Calculations on C49 hafnium disilicide with r2SCAN+SOC yield a volume per atom of 16 Å³ per atom. Measurements on it find a volume of 16.23 Å³/atom (diffraction). Calculations on Pt7Pd in Fm-3m with PBEsol yield a volume per atom of 15 Å³ per atom. With HISS, we obtain for Pb3HfTi2O9 in P4mm a volume per atom of 13 Å³ per atom. Calculations on Au3 Cu1 in I4/mmm (-1.2% biaxial strain in the (100) plane) with r2SCAN+D4 yield a volume per atom of 16 Å³ per atom. When unstrained Au3 Cu1 (Pm-3m) is measured, the volume is 17.07 Å³/atom (diffraction). Calculations on trilithium vanadate in I-42m with r²SCAN yield a volume per atom of 10 Å³ per atom. In experiments on Li3VO4 (Pmn21), the volume is 10.65 Å³/atom (diffraction). Calculations on Pb1 S2 Sn1 in Amm2 with rVV10 yield a volume per atom of 26 Å³ per atom. Calculations on In4 Sc3 Si2 in P-62m with r²SCAN yield a volume per atom of 21 Å³ per atom. Calculations on IrAgIn2 in Pmmm with SOGGA yield a volume per atom of 18 Å³ per atom.